First-principles data

crystal, symmetry, system, functional, remark, result, experiment
RbAsS2, Cc, +2% biaxial strain in the (010) plane, DFT-r2SCAN, -, atomic volume 33.2 Å3/atom, -
Pt3TeS5, Cm, uniaxially strained by +3% along [010], rev-vdW-DF2, -, density of states within about 0.2 eV of the Fermi energy 0.143 states/eV per atom, -
BaMnAs, P4/nmm, -, DFT-HSE06, doubtful: it relaxed to a cell whose proportions differ from the given one's by over 8%; without LO-TO splitting, highest phonon wavenumber at q = 0 (without LO–TO splitting) 205 cm-1, -
Al5N2As3, I-4m2, lattice parameters set to Ga5N2As3 values, r2SCAN-L, -, calculated E_gap 1.23 eV, -
Ga3B2As4Sb, R3m, -, DFT-PBEsol, -, formation energy from the elements 0.09 eV per atom, -
Hf6Mn3NiIr2, Immm, -, DFT-PBEsol, -, bulk modulus 194 GPa, -
Lu2RuNi3, R-3m, -, WC, -, atomic volume 14.7 Å3/atom, -
Cu2InScO4, C2/m, -, GW (G0W0 from HSE06), -, calculated E_gap 2.95 eV, -
TiBiS2, P-6m2, -, DFT-HSE06, without LO-TO splitting, highest phonon wavenumber at q = 0 (without LO–TO splitting) 408 cm-1, -
NiRhCo8, P4/m, -, BLYP, -, density of states within about 0.4 eV of the Fermi energy 1.270 states/eV per atom; spin polarisation in the vicinity of the Fermi level -64.22 %; maximum site-projected spin moment 1.731 μB, -
K2Cd2SSe2, C2/m, -, DFT-PBEsol, doubtful, directional harmonic mean hole mass ⟨1/mh*⟩⁻¹ 0.587 m_0, -
CaGeF6, Fm-3m, -, DFT-HSE06, -, formation energy from the elements -3.20 eV per atom, -
ZnTe, F-43m, -, AFQMC, -, atomic volume 28.2 Å3/atom, volume 28.22 Å³/atom (diffraction)
Mg2PbGeN4, Pmn2_1, -, DFT-PBEsol, doubtful: two programs disagree under PBEsol, formation energy from the elements -0.31 eV per atom, -
NaInSnF6, P312, -, DFT-PBEsol, -, static dielectric constant ε0 9.4, -
rock-salt CdS, -, -, AFQMC, -, atomic volume 19.9 Å3/atom, CdS (F-43m): volume 24.81 Å³/atom (diffraction)